| Crystal | Symmetry | System | Method | Remark | Result | experiment |
|---|---|---|---|---|---|---|
| Ti2NbSi2 | P4/mbm | - | DFT-PBEsol | - | density of states within about 0.2 eV of the Fermi level 0.463 states/eV per atom; shear modulus (Hill average) 113.8 GPa; Young's modulus (Hill average) 279.2 GPa; elastic constant C11 353.7 GPa; elastic constant C12 98.80 GPa; elastic constant C13 104.4 GPa | - |
| PbBr3 | C2/m | - | GW (G₀W₀@HSE06) | - | computed smallest direct gap 3.895 eV | - |
| Ti2CoPb | F-43m | on the lattice of Ti2CoAl | DFT-r2SCAN | without LO-TO splitting | top optical phonon 311 cm⁻¹ | - |
| K2TeBr4 | I4/mmm | - | DFT-HSE06 | - | mean electron mass 0.57 electron masses | - |
| Hf2SnGeO8 | C222 | - | SevenNet-0+D3(BJ) (machine-learned potential) | - | bulk modulus 167 GPa | - |
| Ta2MoZn | P4/mmm | - | r2SCAN+SOC | doubtful | mean Fermi velocity 3.598 10⁵ m/s | - |
| K2SrIn | P4/mmm | - | DFT-PBEsol | - | bulk modulus 9 GPa | - |
| AlInSbBi | Pmm2 | -1.6% (010) biaxial strain | DFT-r2SCAN | doubtful: the gap is so narrow that the bands may be crossed or inverted | computed band gap 0.0 eV | - |
| CsAlH2 | Cmcm | - | DFT-PBEsol | without LO-TO splitting | top optical phonon 1580 cm⁻¹ | - |
| La6Sb3Se2S | C2/m | - | DFT (LDA) | - | density of states within about 0.4 eV of the Fermi level 0.491 states/eV per atom | - |
| AgCuAl2Se4 | I-4 | - | DFT-PBEsol | - | elastic constant C13 58.02 GPa; elastic constant C33 86.45 GPa; elastic constant C44 30.87 GPa; Poisson's ratio (Hill average) 0.345; longitudinal speed of sound in a polycrystal 4.460 km/s; transverse speed of sound in a polycrystal 2.170 km/s | - |
| Ba2N2H | C2/c | -1% biaxial strain in the (001) plane | DFT-PBEsol | - | lowest optical phonon at the zone centre (negative if imaginary) 69.03 cm⁻¹ | - |
| BaFe2O6 | P-31m | - | PET-OMat-S (machine-learned potential) | not the ground state | shear modulus (Hill average) 37.50 GPa; Young's modulus (Hill average) 98.43 GPa; elastic constant C11 161.5 GPa; elastic constant C12 67.27 GPa; elastic constant C13 54.22 GPa; elastic constant C33 123.4 GPa | - |
| AlBNAs | Pmm2 | at the lattice parameters of AlBNP | PET-MAD-S 1.6 (machine-learned potential) | doubtful: it relaxed to a cell whose proportions differ from the given one's by over 8%; without LO-TO splitting | top optical phonon 840 cm⁻¹ | - |
| Cd3Zn2SeSTe3 | Cm | - | optB88-vdW | doubtful: it includes the strain energy of another functional's geometry | energy of formation -0.5 eV per atom | - |
| ZrS3 | P2_1/m | uniaxial strain ε = -3% along [010] | rVV10 | - | computed band gap 0.8 eV | unstrained ZrS3 (P21/m): band gap = 2.0 eV (roughly, at an unstated temperature) |
| Au4GaAl3 | P4/mmm | - | rev-vdW-DF2 | doubtful: it includes the strain energy of another functional's geometry | energy of formation -0.2 eV per atom | - |
| WMo2 | Fd-3m | - | DFT-HSE06 | - | computed band gap 0.0 eV | - |
| CdMg2Zn2S2Te3 | Cm | - | DFT-PBEsol | - | volume 27 Å³ per atom | - |
| MnNi3Ga2 | P-3m1 | -0.75% (0001) biaxial strain | DFT-PBEsol | - | net moment 0.6 μB per atom | - |
| MnZnO2 | P-4m2 | - | LDA (VWN) | - | computed band gap 0.0 eV | - |
| Cs2KInBr3Cl | Pm | - | DFT-PBEsol | - | mean electronic relative permittivity 3.191; long-wavelength refractive index (mean over directions) 1.786 | - |
| K3TaS2Se2 | Fmm2 | - | DFT-PBEsol | without LO-TO splitting | top optical phonon 425 cm⁻¹ | - |
| Cu2AlInSe4 | I-4 | - | PET-OMAD-S (machine-learned potential) | - | mean lattice thermal conductivity at 300 K 4.528 W/(m K); lattice thermal conductivity across the c axis at 300 K 4.609 W/(m K); lattice thermal conductivity along the c axis at 300 K 4.366 W/(m K); mean lattice thermal conductivity at 300 K with a single isotope of each element 4.558 W/(m K) | - |